First-principles data

formula  symmetry  system  method  remark  conduction band minimum below the vacuum level [eV]  measured
HfO4W  P-1  (100) surface plane, 10.0-Å-thick slab  PBE  -  3.42  -
BiGeSbTe4  Pm  nanosheet, 1L nanosheet  HSE06  doubtful  4.16  -
Ga3Al3As3Bi2Sb  Cm  (010) surface, 19.2 Å film  LDA  -  4.19  -
lithium scandate (LiScO2)  P41212  (001) surface plane, 9.9-Å-thick slab  LDA  -  1.92  -
cesium dichloroiodide (CsICl2)  R-3m  (11-20) surface plane, 6.0-Å-thick slab  PBEsol  -  3.71  -
Al2AsInP2  Imm2  (100) surface plane, 4.0-Å-thick slab  PBE0@PBE  -  3.06  -
Pb5S4Se  C2/m  (100) surface plane, 12.3-Å-thick slab  PBE  -  3.78  -
Al2TeSe  -  sheet  MS2  doubtful  3.61  -
Mg3Zn2O5  Immm  (010) surface, 6.4 Å film  LDA  -  2.95  -
bismuth selenoiodide (BiSeI)  Pnma  (010) surface plane, 6.3-Å-thick slab  PBEsol  -  4.19  BiSeI (Pnma): electron affinity = 4.1 eV (film, UPS ionisation energy minus the measured optical gap)
MoSTe3W  Cm  nanosheet, 1L nanosheet  LDA  doubtful  4.29  -
GeC5  P3m1  (11-20) surface, 8.3 Å film  rev-vdW-DF2  -  4.56  -